Crystal & Symmetry & Case & Theory & Remark & Result & observed \\
\hline
Fe-Pt-Mn compound FePt₂Mn & C2/m & - & HISS & doubtful: the cell isn't fully relaxed & volume 15 Å³ per atom & - \\
Pt2Mo-type VNi2 & Immm & -2.4% biaxial strain in the (001) plane, other dimensions held & r²SCAN & - & electronic DOS in a window of about ±0.2 eV centered on the Fermi energy 0.743 states/eV per atom; Fermi velocity averaged over the Fermi surface 3.898 10⁵ m/s; E_strained − E_unstrained 23.63 meV atom⁻¹; mean in-plane normal stress in the tension-positive convention -15.20 GPa & - \\
AlGeTe & R3̄m & - & r²SCAN+D3(BJ) & - & hole effective mass (harmonic mean over directions) 0.286 m_0 & - \\
AlB2-type TiB₂ & P6/mmm & - & AM05 & - & electronic DOS in a window of about ±0.4 eV centered on the Fermi energy 0.135 states/eV per atom & - \\
V-Ga compound VGa & Cmmm & - & LDA & - & electronic DOS in a window of about ±0.2 eV centered on the Fermi energy 0.687 states/eV per atom; Fermi velocity averaged over the Fermi surface 4.123 10⁵ m/s; polycrystalline shear modulus in the Voigt-Reuss-Hill approximation 63.86 GPa; E_VRH 171.1 GPa; Hill-averaged Poisson ratio 0.340; polycrystalline longitudinal elastic wave velocity vl 5.888 km/s & - \\
Rb₂ZnGeS₄ & I4̄2m & - & PBEsol & - & volume 24 Å³ per atom & - \\
Be₂SnGeP₄ & I4̄ & (001) plane strained biaxially by -1.5% & PBEsol & - & frequency of the lowest Γ-point optical mode (negative values denote imaginary frequencies) 109.9 cm⁻¹ & - \\
Y-Ru-Zn compound Y₂Ru₂Zn & Immm & - & MACE-MPA-0 (machine-learned potential) & - & volume 20 Å³ per atom & - \\
magnesium cadmium oxide (Mg₃CdO₄) & R3̄m & - & MACE-MPA-0 (machine-learned potential) & without LO-TO splitting & highest-frequency Γ mode without LO–TO splitting 564 cm⁻¹ & - \\
Mg2ZrTiO6 & C2/m & - & SevenNet-l3i5 (machine-learned potential) & - & volume 11 Å³ per atom & - \\
In2Ga3As4Sb & R3m & +1% biaxial strain in the (0001) plane & r²SCAN & - & lattice parameter along the a axis 4.235 angstrom; c 51.55 angstrom; crystal density 5.353 g cm⁻³; mean nearest-neighbor separation 2.546 angstrom; minimum first-shell distance around Sb 2.653 angstrom; d_max from Sb to its first coordination shell 2.732 angstrom & - \\
titanium tungsten niobium carbide (TiW₂NbC₄) & Pmm2 & - & r²SCAN & - & formation energy from the elements -0.4 eV/atom & - \\
Sr2In2PAs & P-6m2 & - & PET-OMat-S (machine-learned potential) & - & frequency of the lowest Γ-point optical mode (negative values denote imaginary frequencies) -85.05 cm⁻¹ & - \\
copper zinc iodide (Cu₂ZnI₄) & I4̄2m & uniaxial strain ∥ [100]: +2% & r²SCAN & - & frequency of the lowest Γ-point optical mode (negative values denote imaginary frequencies) 49.81 cm⁻¹; mean electronic dielectric constant ε∞ 4.983; orientationally averaged refractive index in the long-wavelength limit 2.232 & - \\
Cd2ZnSe3 & Cmc21 & - & PBEsol & - & frequency of the lowest Γ-point optical mode (negative values denote imaginary frequencies) 30.72 cm⁻¹; average κL at 300 K 4.325 W/(m·K); average lattice thermal conductivity of the isotopically pure crystal at 300 K 4.389 W/(m·K) & Cd2ZnSe3 (alloy, P63mc): thermal conductivity = 2.449 W/(m K) (295 K, photopyroelectric diffusivity and effusivity) \\
Nb-Au compound NbAu₃ & P4/nmm & - & HSE06 & - & calculated band gap 0.0 eV & - \\
Ba₂SrSb₂AsP₃ & Cm & - & PBEsol & - & volume 27 Å³ per atom & - \\
HfSn2SSe5 & P3m1 & - & r²SCAN+rVV10 & - & formation energy from the elements -0.8 eV/atom & - \\
HgZn₃SeTe₃ & R3m & - & r²SCANh & - & calculated smallest valence-to-conduction band gap at the same k-point 0.790 eV & - \\
yttrium aluminum fluoride (YAlF₆) & Fm3̄m & - & PBEsol & - & frequency of the lowest Γ-point optical mode (negative values denote imaginary frequencies) 23.24 cm⁻¹; mean electronic dielectric constant ε∞ 1.969; orientationally averaged refractive index in the long-wavelength limit 1.403; refractive index difference ne − no 0.000 & - \\
Rh-In compound RhIn₂ & I4/mcm & - & r²SCAN & doubtful & elastic Debye temperature θD 283.2 K & - \\
barium rhenium hydride (Ba₂ReH₇) & Cm & (001) plane strained biaxially by +1.6% & HISS+SOC & - & calculated band gap 2.7 eV & - \\
Sr-Ca-Au-Ag compound SrCaAuAg & F4̄3m & - & MS0 & - & volume 27 Å³ per atom & - \\
Ta-Co-Al compound Ta₂CoAl₃ & R3̄m & uniaxial strain ∥ [112̄0]: +1% & r²SCAN & - & average Poisson strain -0.223 % & - \\